Task: estimate the PBEsol result for cubic Ra2LuSbO6 (space group Fm-3m).
Answer: average electronic part of the relative permittivity 4.530, long-wavelength index of refraction (isotropic average) 2.128 and optical birefringence (extraordinary minus ordinary) 0.000

Q: What does r²SCAN give for neutral H in an interstitial position in trigonal Ba2Sr7 (space group P-31m) (supercell of 27 atoms, under barium-rich conditions) (remark: doubtful: the cells may be in different spin or electronic states, so their differences needn't come from the stated change)?
A: The ΔEf is -2.37 eV.

Task: estimate the PET-OMAD-S (machine-learned potential) result for a neutral Au vacancy (site 3 of 3) in tetragonal Y2Au4ZnGa3 (space group P-4m2) (30-atom supercell, referenced to the pure elements).
Answer: ΔEf 1.42 eV

Task: estimate the PBEsol result for trigonal Ti3MoAl2(10-10) surface (space group P-3m1) (t_film = 15.4 Å).
Answer: DOS within ~0.2 eV of EF 0.676 states/eV per atom

Q: What does HSE06 give for a neutral I vacancy (site 1 of 3) in triclinic La6Ge3I5 (space group P-1) (28-atom supercell, referenced to the pure elements) (remark: doubtful: it includes the strain energy of another functional's geometry)?
A: The ΔEf is 3.62 eV.

Q: What does PET-OMat-S (machine-learned potential) give for monoclinic Sr2Cu2HfSe5 (space group C2/m) (remark: without LO-TO splitting)?
A: The highest optical phonon frequency at Γ is 200 cm-1.

Q: What does HSEsol+SOC give for hexagonal Sc2PBi(11-20) surface (space group P63/mmc) (t_film = 3.8 Å) (remark: doubtful: this k-mesh is coarse for a metal)?
A: The electron affinity is 4.51 eV.

Q: What does r²SCAN give for monoclinic Zr6MoWN12 (space group Cm)?
A: The formation energy per atom is -1.45 eV per atom.

Task: estimate the r²SCAN result for a Pt-on-Ir substitution in tetragonal IrRhCoAl3 (space group P4mm) (1 out of 4).
Answer: substitution energy 0.20 eV

Task: estimate the PET-MAD-S 1.6 (machine-learned potential) result for La2Pd6SnGe (space group C2/m).
Answer: incompressibility 86 GPa

Task: estimate the HSE06 result for BaNb2O6 (space group Pbam).
Answer: computed Eg^dir 4.719 eV
As measured, BaNb2O6 (C2221) has a band gap of 3.84 eV (powder, diffuse reflectance).

Q: What does r²SCAN give for a neutral Pd vacancy (site 1 of 2) in CaPd6In6 (space group C2/m) (26-atom cell)?
A: The DOS within ~0.4 eV of EF is 0.442 states/eV per atom.

Q: What does optPBE-vdW give for a neutral Mg-on-Pt antisite (site 3 of 5) in Mg3Pt12Ge (space group P4/mmm) (32-atom cell, from the pure elements) (remark: doubtful: it includes the strain energy of another functional's geometry)?
A: The ΔEf is -0.73 eV.

Q: What does HISS give for rhombohedral InCrO3(10-11) surface (space group R-3) (t_film = 8.6 Å)?
A: The electron affinity is 3.97 eV.

Q: What does LDA give for monoclinic germanium(IV) sulfide (GeS2) (space group P21/c)?
A: The formation energy per atom is -0.42 eV per atom.
Measurements on GeS2 (phase not stated) find a formation enthalpy of -125.4 kJ/mol (298 K).

Task: estimate the HSE06 result for monoclinic La3Pt2Si4(001) surface (space group C2/m) (t_film = 8.3 Å).
Answer: workfunction 3.57 eV

Q: What does r²SCAN give for Nb6TeS (space group Pm-3)?
A: The incompressibility is 171 GPa.

Q: What does r2SCAN+SOC give for monoclinic TaMo3Si2Ge6 (space group Pm)?
A: The DOS within ~0.4 eV of EF is 0.209 states/eV per atom.

Task: estimate the r²SCAN result for Y6BS5 (space group C2/m).
Answer: formation energy per atom -2.08 eV per atom

Q: What does r2SCAN+SOC give for orthorhombic YSc2AlN4 (space group Cmmm)?
A: The computed largest gap near EF is 0.578 eV and the computed ε(lowest unoccupied) − ε(highest occupied) is 0.578 eV.

Q: What does r2SCAN+D4 give for a sheet of monoclinic In2Po5 (space group C2/m) (number of layers: 1)?
A: The electron affinity is 3.63 eV.

Task: estimate the PBEsol result for a (10-11) film of Zr3O2 (about 12 Å thick, with Hf for the outermost Zr).
Answer: workfunction 3.09 eV

Q: What does HSE06 give for tetragonal Zr4GaCo (space group I422)?
A: The computed band gap is 0.00 eV.

Q: What does PBEsol give for orthorhombic YScNi2Zn(100) surface (space group Imm2) (t_film = 10.3 Å)?
A: The workfunction is 3.71 eV.